Simulation summary

When Sc₃HfZn₄ (space group P4/mmm) is calculated with DFT-PBEsol (remark: without LO-TO splitting), the maximum zone-center phonon frequency (no LO-TO splitting) is 215 cm-1. When unstrained Ba2UZnO6 (Fm-3m) is measured, the highest zone-centre phonon is 762 cm⁻¹ (powder, Raman). We ran DFT-PBEsol on cubic double perovskite Ba₂UZnO₆ (biaxially strained by +3% in the (001) plane) (remark: without LO-TO splitting) and found that its maximum zone-center phonon frequency (no LO-TO splitting) is 729 cm-1. When H₈P₂ClF (space group F4̄3m) is calculated with DFT-PBEsol (remark: without LO-TO splitting), the maximum zone-center phonon frequency (no LO-TO splitting) is 2251 cm-1. When GdMnRuGa₂ (space group I4̄m2) is calculated with PET-OMat-S (machine-learned potential) (remark: without LO-TO splitting), the maximum zone-center phonon frequency (no LO-TO splitting) is 248 cm-1.